Calculated properties

Within PBE+D3, LaI2 (I4/mmm, #139) is found to have a volume per atom of 35.8 Å^3/atom. In experiments on LaI2 (I4/mmm), the volume is 35.81 Å³/atom (diffraction).
Within r2SCAN+rVV10, NaReO4 (I41/a) (+1.2% biaxial strain in the (001) plane) is found to have an average electron effective mass of 3.59 mₑ.
SnGeO2 (P4/nmm, #129) ((001)-plane biaxial strain: -0.8%) was studied in LDA (VWN), where its reciprocal of the direction-averaged inverse hole effective mass equals 1.224 mₑ.
ZrHfGe2O8 (I-4, #82) ((001)-plane biaxial strain: +1%) was studied in GGA-PBE, where its lattice parameter a equals 4.950 Å, its cell length c equals 10.55 Å, its theoretical density equals 6.974 g cm⁻³, its average nearest-neighbor distance equals 1.863 Å, its shortest Hf–X distance (X in the first shell) equals 2.154 Å and its largest Hf–ligand distance in the first coordination shell equals 2.270 Å.
Sn3Se2Te (I4/mmm) (-2% biaxial strain in the (100) plane) was studied in GGA-PBEsol, where its strain energy per atom equals 6.404 meV per atom and its average in-plane stress (σxx + σyy)/2 (tensile > 0) equals -1.964 GPa.
CrMoC2 (R-3m) (-2% biaxial strain in the (0001) plane) was studied in rSCAN, where its volume per atom equals 9.4 Å^3/atom.
WSiO4 (Pnna, #52) was studied in DFT-LDA, where its formation energy per atom equals -2.33 eV/atom.
Within r²SCAN, AlGaNP (Pm) is found to have a calculated VBM–CBM gap of 0.00 eV.
SnSi2O6 (C222, #21) was studied in rigid-ion Morse (force field), where its lowest Γ-point phonon frequency excluding acoustic modes (imaginary reported as negative) equals -57.94 1/cm.
Within GFN1-xTB (tight binding), WSSe (P-3m1, #164) (uniaxial strain ε = -1.2% along [1-100]) is found to have a calculated min. direct gap of 2.147 eV. Measurements on WSSe (alloy, P63/mmc) find an optical gap of 1.77 eV (1 layer, micro-photoluminescence peak).
Within MACE-MPA-0 (machine-learned potential), Cr4AlAuS8 (F-43m, #216) is found to have a longitudinal wave velocity of the polycrystalline aggregate of 5.474 km s⁻¹, an aggregate shear-wave velocity VS of 2.716 km s⁻¹ and an elastic-constant Debye temperature TD of 343.3 K.
AlGaCo2 (P4/mmm, #123) ((100)-plane biaxial strain: +0.8%) was studied in r²SCAN, where its DOS within ~0.2 eV of EF equals 0.474 states/eV per atom and its mean carrier speed at the Fermi energy equals 2.513 10⁵ m/s.